[DFT (r2SCAN)] vanadium(IV) sulfide (Ibam): average volume per atom = 27.4 Å3/atom
[DFT (r2SCAN)] Nb3GaB4 (P-6m2): density = 7.21 g/cm^3, ΔE vs. competing phases = 13 meV/atom, crystal binding energy relative to isolated atoms = 6.59 eV atom⁻¹, density of states at the Fermi energy = 0.33 per eV per atom
[Boltzmann equation in PET-MAD, on a structure that the potential relaxed and DFT didn't] Cs2Cu2SnS4 (C2), temperature: 300: relative weight of the Wigner coherence term in κ_lat at room temperature (BTE with an ML interatomic potential) = 26 %, relative contribution of four-phonon processes to the scattering of heat-carrying modes at room temperature, from the Boltzmann transport equation with a machine-learned potential = 17 %, mean free path above which phonons carry half of the heat at room temperature (Boltzmann transport, machine-learned potential) = 5.9 nm
[anisotropic Eliashberg theory in PBEsol] Mg4Hg3Pb (Im-3m): critical temperature within the anisotropic Migdal–Eliashberg formalism = 1.3 K
[hybrid DFT (HSE06)] PbGa2O4 (Ama2): calculated Eg (direct) = 4.86 eV, density = 6.34 g/cm^3, ΔE vs. competing phases = -18 meV/atom
[hybrid DFT (HSE06)] HgPSe2S (P-1): calculated Eg (direct) = 2.02 eV
[DFT (r2SCAN)] MgIrB (P6222): formation energy from the elements = -0.36 eV atom⁻¹
[r²SCAN+rVV10] In2SiF6 (C2/m): density = 4.58 g/cm^3, ΔE vs. competing phases = 8 meV/atom, crystal binding energy relative to isolated atoms = 4.49 eV atom⁻¹
[hybrid DFT (HSE06)] KScS2 (R-3m): calculated band-gap energy = 2.82 eV
[Boltzmann equation in PET-MAD, on a structure that the potential relaxed and DFT didn't] RbAuF6 (R-3), temperature: 300: relative contribution of four-phonon processes to the scattering of heat-carrying modes at room temperature, from the Boltzmann transport equation with a machine-learned potential = 25 %, mean free path above which phonons carry half of the heat at room temperature (Boltzmann transport, machine-learned potential) = 5.6 nm
[r²SCAN+rVV10] behierite (tantalum orthoborate): static dielectric constant κ = 14.1
[DFT (r2SCAN)] BaPdHfS3 (Ama2): total magnetic moment per atom = 0.00 μB/atom
[a learned potential, in random cells that it relaxed and DFT didn't] triiron silicide (Pm-3m), pair: Fe Si: MLIP ordering energy (MLIP-relaxed cells, no DFT relaxation) = 127 meV/atom
[r²SCAN+rVV10] barium hydride nitride (R-3m): average volume per atom = 23.5 Å3/atom [experimental value: volume 23.97 Å³/atom (293 K, diffraction)]
[r²SCAN with the coupling to phonons] LuRh2 Laves phase: r2SCAN Sommerfeld coefficient = 4.63 mJ/(mol K²)
[DFT (r2SCAN)] CsNa(IO3)2 (R3): total magnetic moment per atom = 0.00 μB/atom
[r²SCAN+D4] LuCuSe2 (Pnma): calculated band-gap energy = 1.58 eV
[DFT (r2SCAN)] rhombohedral lanthanum gallium oxide: formation energy from the elements = -2.96 eV atom⁻¹
[r²SCAN+rVV10] Sn2SBr2 (P-3m1): formation energy from the elements = -0.62 eV atom⁻¹
[DFT (r2SCAN)] Zr2N2Se (P63/mmc): average electron effective mass = 0.43 mₑ
[r²SCAN+rVV10] YInS2 (R-3m): total magnetic moment per atom = 0.00 μB/atom
[DFT (r2SCAN)] LiRh6P4 (P-6m2): density = 8.32 g/cm^3, ΔE vs. competing phases = 37 meV/atom, crystal binding energy relative to isolated atoms = 5.16 eV atom⁻¹, density of states at the Fermi energy = 0.39 per eV per atom
[DFT (PBE)] CePdZnIn (F-43m): formation energy from the elements = -0.52 eV atom⁻¹
[r²SCAN+rVV10] cubic perovskite rubidium germanium triiodide: average volume per atom = 40.0 Å3/atom [experimental value: volume 43.07 Å³/atom (diffraction)]
[r²SCAN+rVV10] CsGaCl4 (I41/a): formation energy from the elements = -1.82 eV atom⁻¹
[r²SCAN+rVV10] Tl2NiSe2 (Pbam): plasmonic figure of merit −ε′/ε″ at 633 nm = 0.00, reflectivity at 633 nm = 41 %
[DFT (r2SCAN)] KAg3O2 (Ima2), temperature: 300: max. principal κL (300 K, BTE, r2SCAN) = 1.93 W m-1 K-1, minimum over directions of the lattice thermal conductivity κl at room temperature from r2SCAN Boltzmann transport = 0.96 W m-1 K-1, max/min LTC anisotropy at room temperature (DFT-r2SCAN + BTE) = 2.02, r2SCAN-BTE orientationally averaged lattice thermal conductivity at room temperature in the isotopically pure limit = 1.54 W m-1 K-1, mean relative phonon linewidth at room temperature (r2SCAN) = 3.1 %, proportion of the phonon thermal conductivity due to interband tunnelling at room temperature in r2SCAN = 14 %
[r²SCAN+rVV10] BaAg2As2 (I4/mmm): total magnetic moment per atom = 0.00 μB/atom
[DFT (r2SCAN)] NaNb2O4Br3 (Cmm2): density = 3.85 g/cm^3, ΔE vs. competing phases = 54 meV/atom, crystal binding energy relative to isolated atoms = 5.12 eV atom⁻¹
[the Bethe-Salpeter equation (on r²SCAN's bands)] cadmium dichloride (R-3m): lowest singlet exciton binding energy from the Bethe–Salpeter equation = 0.627 eV, energy of the first bright exciton relative to the lowest singlet exciton = 143 meV, total oscillator strength per unit volume of the lowest-energy bright exciton = 0.89 per nm³, oscillator strength of the first bright exciton along its strongest polarization direction = 2.7 per nm³, singlet–triplet energy gap ΔEST = 178.1 meV [experimental value: exciton binding energy 0.5 eV]
[rev-vdW-DF2] Ba2BiInO6 (Fm-3m): density = 7.50 g/cm^3, ΔE vs. competing phases = 6 meV/atom
[r²SCAN+rVV10] Na4Be3P3Br (P-6m2): total magnetic moment per atom = 0.00 μB/atom